First-principles data

Q: What does SevenNet-0 (machine-learned potential) give for Zn2CdMg3O6 (space group Cm)?
A: The compression modulus is 115 GPa.

Q: What does GGA-PBEsol give for AlInPAs (space group R3m)?
A: The frequency of the lowest Γ-point optical mode (negative values denote imaginary frequencies) is 59.51 cm-1.

Task: estimate the r²SCAN result for TiZr2HfO8 (space group P2) (strained +2.25% in shear between [010] and [001]).
Answer: ΔE vs. the undeformed cell 1.017 meV per atom and shear stress component 1.071 GPa

Q: What does GGA-PBE give for Rh3Hf (space group Pm-3m)?
A: The volume per atom is 15.4 Å³/atom.
Measurements on it find a volume of 14.96 Å³/atom (diffraction).